DFT results

Na2Hg2TeSe (space group C2/m, no. 12) by r2SCAN -> average volume per atom 31.1 Å³/atom
ZrTiS4Br4 (space group C2) by rVV10 -> average volume per atom 25.6 Å³/atom
SrWS4 (space group I41/a, no. 88) by LDA -> average volume per atom 24.4 Å³/atom
BaPb2N2 (space group P-3m1, no. 164) by LDA -> average volume per atom 20.8 Å³/atom
2H-SiGe by rSCAN -> average volume per atom 21.4 Å³/atom
Zr2Ge (space group I4/mcm) by HSE06 -> average volume per atom 19.9 Å³/atom
Sr2Ca2SbBiO (space group I4mm, no. 107), +1% [001] uniaxial strain by MACE-MPA-0 (machine-learned potential) -> average volume per atom 29.1 Å³/atom
Si4C3Ge (space group P-43m, no. 215), biaxial ε∥ = +3%, (001) plane by MS-PBEl -> average volume per atom 13.3 Å³/atom
WMoSi (space group Pmmn, no. 59) by SCAN -> average volume per atom 14.7 Å³/atom
HgZn3Te4 (space group P3m1) by PBEsol+U -> average volume per atom 29.1 Å³/atom
Mg2ZnO3 (space group I4/mmm, no. 139), +2.4% [110] uniaxial strain by PET-MAD-S 1.6 (machine-learned potential) -> average volume per atom 9.5 Å³/atom
ScTi5 (space group P-62m, no. 189) by r²SCAN+SOC -> average volume per atom 18.3 Å³/atom
bismuth oxysulfide (space group Pnnm, no. 58) by HSE06 -> average volume per atom 17.9 Å³/atom
WZ indium arsenide, +2% [11-20] uniaxial strain by GFN1-xTB (tight binding) -> average volume per atom 28.3 Å³/atom [experiment: unstrained InAs (F-43m): volume = 27.79 Å³/atom (diffraction)]
W8Hg (space group I4/mmm), +1.2% uniaxial strain along [001] by SG4 -> average volume per atom 16.3 Å³/atom
Ag4Se3 (space group I41/amd, no. 141) by HISS -> average volume per atom 28.2 Å³/atom
Ga2AlNAs2 (space group I-4m2, no. 119), at 5 GPa by PBEsol -> average volume per atom 17.5 Å³/atom
CH4 (space group I-43m) by rev-vdW-DF2 (remark: doubtful: two programs disagree under rev-vdW-DF2) -> average volume per atom 9.8 Å³/atom
MgRh5 (space group P-62m) by r²SCAN+D3(BJ) -> average volume per atom 13.9 Å³/atom
Cu2SnBr6 (space group R-3, no. 148), at 8 GPa by vdW-DF2 -> average volume per atom 23.7 Å³/atom
RbKMgO2 (space group I4mm, no. 107) by PBEsol -> average volume per atom 22.0 Å³/atom
C49 titanium disilicide by AM05 -> average volume per atom 13.8 Å³/atom [experiment: TiSi2 (Fddd): volume = 14.14 Å³/atom (diffraction)]
K2CaSnO4 (space group P2/m, no. 10) by optB88-vdW -> average volume per atom 15.1 Å³/atom
Ti2NbAu (space group Fm-3m, no. 225) by PBEsol -> average volume per atom 16.1 Å³/atom
Mg2LaAg2 (space group I4/mmm, no. 139) by SCAN+rVV10 -> average volume per atom 23.2 Å³/atom
CuAgIn2S4 (space group I-4) by PBEsol -> average volume per atom 22.2 Å³/atom
Li2Zn2AsP (space group Cm, no. 8) by r2SCAN -> average volume per atom 15.8 Å³/atom
K2AlTlTe4 (space group I-42m, no. 121) by BEEF-vdW -> average volume per atom 36.2 Å³/atom
monoclinic CaGe2O5 by rigid-ion Morse (force field) -> average volume per atom 11.8 Å³/atom [experiment: CaGe2O5 (P1): volume = 11.28 Å³/atom (diffraction)]
SrSnN2 (space group I-42d, no. 122) by PBEsol -> average volume per atom 16.7 Å³/atom
PbGe3Si (space group Imm2, no. 44) by SOGGA -> average volume per atom 25.0 Å³/atom
ZnMoN2 (space group P63mc), +2% biaxial strain in the (10-10) plane by r²SCAN+rVV10 -> average volume per atom 10.7 Å³/atom